Simulation summary

## MgTe2O5 (C2/c)
PBEsol results
volume: 14 Å³/atom
lab value: MgTe2O5 (Pbcn): volume 14.44 Å³/atom (295 K, diffraction)